{"formula": "PdNi3ZrHf2As4", "sg": "Cm, monoclinic", "xc": "optB88-vdW", "remark": "doubtful: it includes the strain energy of another functional's geometry", "formation energy referenced to the I-42m phases of Hf2ZrNi4As4 and Hf2ZrPd4As4 [meV/atom]": 3.800}
{"formula": "KGaSe2", "sg": "C2/c", "xc": "PBEsol", "formation energy per atom [eV/atom]": -0.91}
{"formula": "NdCuGa3", "sg": "I4mm", "xc": "PBEsol+U", "D(E) averaged from about 0.2 eV below to about 0.2 eV above E_F [states/eV per atom]": 0.270, "spin polarization P close to the Fermi level [%]": -4.84, "maximum local spin moment [Bohr magnetons]": 3.027, "lab value": "ordered moment 2.13 μB (single crystal, for Nd, 0.3 K, single-crystal neutron diffraction)"}
{"formula": "BiIn7Au4", "sg": "P-43m, cubic", "xc": "r2SCAN", "remark": "doubtful", "D(E) averaged from about 0.4 eV below to about 0.4 eV above E_F [states/eV per atom]": 0.293}
{"formula": "W3NbS4Se4", "sg": "P-6m2, hexagonal", "case": "neutral tungsten-on-selenium antisite defect (WSe) (site 2 of 2), cell size N_atoms = 36", "xc": "PBEsol+DMFT", "maximum dynamically screened moment of a d shell in the paramagnetic state [Bohr magnetons]": 0.107, "highest instantaneous on-site magnetic moment of the d electrons [Bohr magnetons]": 1.685}
{"formula": "AlRh4(110)", "sg": "I4/m, tetragonal", "case": "16.9 Å thick film", "xc": "r2SCAN", "mean NN distance [Å]": 2.591, "slab thickness between the outermost nuclei [Å]": 15.61, "minimum nearest-neighbour distance [Å]": 2.487}
{"formula": "nickel aluminate spinel", "case": "zinc at the aluminum position (ZnAl), 1 of 16 replaced", "xc": "PBEsol", "D(E) averaged from about 0.4 eV below to about 0.4 eV above E_F [states/eV per atom]": 0.396, "spin polarization P close to the Fermi level [%]": -99.81, "total magnetic moment per cell [Bohr magnetons]": 17, "maximum local spin moment [Bohr magnetons]": 1.572}
{"formula": "Cs3GeF7", "sg": "P4/mbm, tetragonal", "xc": "r2SCAN", "lattice parameter a [Å]": 8.351, "lattice constant c [Å]": 6.258, "lab value": "a = 8.402, c = 6.253 Å (diffraction)"}
{"formula": "La2Ni3IrGe4", "sg": "P-4m2", "case": "Mn substituting for Ni (5-fold site), 1 in 12", "xc": "r2SCAN", "D(E) averaged from about 0.4 eV below to about 0.4 eV above E_F [states/eV per atom]": 0.513, "spin polarization P close to the Fermi level [%]": -0.44, "maximum local spin moment [Bohr magnetons]": 3.554}
{"formula": "LaCa6Te8", "sg": "I4/mmm, tetragonal", "case": "neutral calcium vacancy (VCa), pure-element reservoirs, 30-atom supercell", "xc": "PBEsol", "formation energy [eV]": 5.51}
{"formula": "PBr5 (phosphorus pentabromide)", "sg": "Pbcm, orthorhombic", "case": "neutral phosphorus vacancy (VP), 48-atom supercell, Br-rich conditions", "xc": "HSE06", "remark": "doubtful: it includes the strain energy of another functional's geometry", "formation energy [eV]": 0.52}
{"formula": "Al4Pt2Rh(10-11)", "sg": "R-3m, rhombohedral", "case": "10.8 Å thick film", "xc": "HSE06", "remark": "doubtful: it includes the strain energy of another functional's geometry", "surface formation energy [J/m²]": 1.81}
{"formula": "Sn3InRh4La2", "sg": "P-4m2, tetragonal", "case": "neutral rhodium vacancy (VRh) (site 3 of 3), cell size N_atoms = 30", "xc": "r2SCAN+SOC", "D(E) averaged from about 0.4 eV below to about 0.4 eV above E_F [states/eV per atom]": 0.668}
{"formula": "NiRu2Y3(110)", "sg": "P4/mmm, tetragonal", "case": "9.5 Å thick film", "xc": "MVS", "D(E) averaged from about 0.2 eV below to about 0.2 eV above E_F [states/eV per atom]": 0.820}
{"formula": "SmNa3Br6", "sg": "R-3, rhombohedral", "xc": "SevenNet-0 (machine-learned potential)", "incompressibility [GPa]": 16}
{"formula": "titanium dioxide-B", "case": "selenium at the oxygen position (SeO) (site 2 of 4), 1 of 24 replaced", "xc": "DD-r2SCANH", "calculated largest spacing between adjacent energy levels near the Fermi level [eV]": 2.597, "calculated energy gap between occupied and unoccupied states [eV]": 2.597, "lab value": "TiO2 (TiO2 (B), C2/m): band gap 3.0 eV (n-type)"}
{"formula": "NiNb3", "sg": "Pm-3n, cubic", "case": "cobalt at the nickel position (CoNi), 1 of 8 replaced", "xc": "r2SCAN", "D(E) averaged from about 0.4 eV below to about 0.4 eV above E_F [states/eV per atom]": 1.066}
{"formula": "Co4LaB4(001)", "sg": "P42/n, tetragonal", "case": "7.5 Å thick film", "xc": "WC", "D(E) averaged from about 0.2 eV below to about 0.2 eV above E_F [states/eV per atom]": 0.631}
{"formula": "TiInK2Cl6", "sg": "R-3, rhombohedral", "xc": "r2SCAN", "net spin moment [μB per atom]": 0.10}
{"formula": "Mg2MnNi3", "sg": "P63/mmc", "case": "(10-10) surface, 4.2 Å film", "xc": "HISS", "remark": "doubtful", "work function Φ [eV]": 3.48}
{"formula": "PdCaBa3", "sg": "R-3m, rhombohedral", "case": "titanium at the calcium position (TiCa), 1 of 7 replaced", "xc": "r2SCAN", "D(E) averaged from about 0.4 eV below to about 0.4 eV above E_F [states/eV per atom]": 0.837, "spin polarization P close to the Fermi level [%]": 3.31, "total magnetic moment per cell [Bohr magnetons]": 3.712, "maximum local spin moment [Bohr magnetons]": 2.787}
{"formula": "TiS2 (titanium disulfide)", "sg": "P63mc, hexagonal", "case": "ultrathin sheet, 5 ML", "xc": "LDA", "remark": "doubtful", "work function Φ [eV]": 5.99}
{"formula": "SnAu8(001)", "sg": "I4/mmm, tetragonal", "case": "6.1 Å thick film", "xc": "r2SCAN", "mean NN distance [Å]": 2.881, "slab thickness between the outermost nuclei [Å]": 4.285, "minimum nearest-neighbour distance [Å]": 2.856}
{"formula": "Zr3HfO", "sg": "Pm-3m, cubic", "xc": "vdW-DF3-opt1", "D(E) averaged from about 0.4 eV below to about 0.4 eV above E_F [states/eV per atom]": 0.843}